| crystal | space group | system | functional | calculated band gap [eV] | expt. |
|---|---|---|---|---|---|
| Rb$_{2}$Ag$_{2}$ZrSe$_{4}$ | C222, no. 21 | under an applied pressure of 2 GPa | PBEsol | 1.59 | - |
| Ga$_{5}$Al$_{3}$Se$_{7}$S | P3m1, no. 156 | - | optB88-vdW | 0.86 | - |
| MgZnSe$_{2}$ | P$\bar{6}$m2, no. 187 | +3% strain along [0001], no Poisson relaxation | PBEsol+D3(BJ) | 0.00 | - |
| Ga4AlN2P3 | R3m | at 10 GPa | PBEsol | 0.00 | - |
| FeRh$_{2}$Te$_{4}$ | P$\bar{1}$, no. 2 | - | r2SCAN | 0.00 | - |
| VW$_{3}$O$_{8}$ | Immm, no. 71 | -3.6% strain along [001], no Poisson relaxation | HSE06 | 0.00 | - |
| Nb$_{2}$Co$_{2}$GaSb | I$\bar{4}$2d, no. 122 | - | r2SCAN0 | 2.04 | - |
| C2N2Te3 | Pnma | +3.6% biaxial strain in the (100) plane, other dimensions held | HSEsol | 2.34 | - |
| Ge5Se3Te2 | R-3m | - | MS2 | 0.22 | - |
| Mn2Ag2AsS6 | C2/m | spins ferromagnetic | HSE06 | 0.00 | - |
| D022 NbAl$_{3}$ | - | (110) biaxial strain, ε = -1% | PBEsol | 0.00 | unstrained NbAl3 (tI8 (Al3Ti type), I4/mmm): band gap = 0 eV (a metal, no gap) |
| Ge2SSe | Pmn21 | - | MS2 | 1.11 | Ge2SSe (alloy, Pnma): band gap = 1.38 eV (polarised absorption and photoreflectance) |
| Ta5WFe4 | P4/mmm | at 3 GPa | HSE06 | 0.00 | - |
| In$_{4}$Ge$_{4}$Te$_{3}$S | Pm, no. 6 | - | evGW0@r2SCAN | 0.63 | - |
| CoPt$_{3}$Ni$_{2}$Si$_{3}$ | Imm2, no. 44 | +1% [001] uniaxial strain | HSE06 | 0.00 | - |
| CsK5P2 | P3m1 | - | HSE06 | 0.72 | - |
| BaLa2FeS5 | I4/mcm | spins ferromagnetic | revM06 | 3.47 | - |
| Zn$_{2}$Hg$_{2}$SSe$_{3}$ | P3m1, no. 156 | biaxially strained by +2.4% in the (0001) plane, cell otherwise fixed | r2SCAN | 0.22 | - |
| W$_{2}$Ru$_{4}$IrPt | C2, no. 5 | Amm2 atomic arrangement | HISS | 0.00 | - |
| Ta5NbS8 | Pm | at 4.5 GPa | vdW-DF-cx | 0.00 | - |
| HfTaMo$_{2}$Ge$_{2}$ | P4mm, no. 99 | - | r2SCAN | 0.00 | - |
| Y$_{2}$Pt$_{4}$In$_{3}$ | P$\bar{3}$m1, no. 164 | fixed Y$_{2}$Co$_{4}$In$_{3}$ cell | r2SCAN-L | 0.00 | - |
| Co$_{3}$Cu$_{2}$AgSb$_{6}$ | R$\bar{3}$, no. 148 | fixed Co$_{3}$AgPd$_{2}$Sb$_{6}$ cell | PBEsol | 0.00 | - |
| ScMn2Al5 | I4/mmm | +0.8% biaxial strain in the (001) plane | PBEsol | 0.00 | - |
| Zr$_{2}$TiWSi$_{4}$ | Pm, no. 6 | - | rev-vdW-DF2 | 0.00 | - |
| MoCo$_{4}$Al$_{5}$ | P4/mmm, no. 123 | (100) biaxial strain, ε = -1% | WC | 0.00 | - |
| CaIrP | Pmc2$_{1}$, no. 26 | - | vdW-DF-cx | 0.00 | - |
| Mo3WO12 | Cm | +2% biaxial strain in the (001) plane | HSEsol | 3.24 | - |
| orthorhombic perovskite SrSnO$_{3}$ | Pnma, no. 62 | sheared by +5.4% between the [001] and [010] axes | RS-DDH | 4.32 | unstrained SrSnO3 (Pnma): band gap = 4.1 eV |
| Nb$_{2}$Mn | P$\bar{3}$m1, no. 164 | - | HSE06 | 0.00 | - |
| Xe | Im$\bar{3}$m, no. 229 | under an applied pressure of 4 GPa | HISS | 7.98 | Xe (solid, Fm-3m) at ambient pressure: band gap = 9.33 eV |
| Fe$_{2}$Mn$_{3}$Pt$_{2}$Ni | Pmm2, no. 25 | - | r2SCAN | 0.00 | - |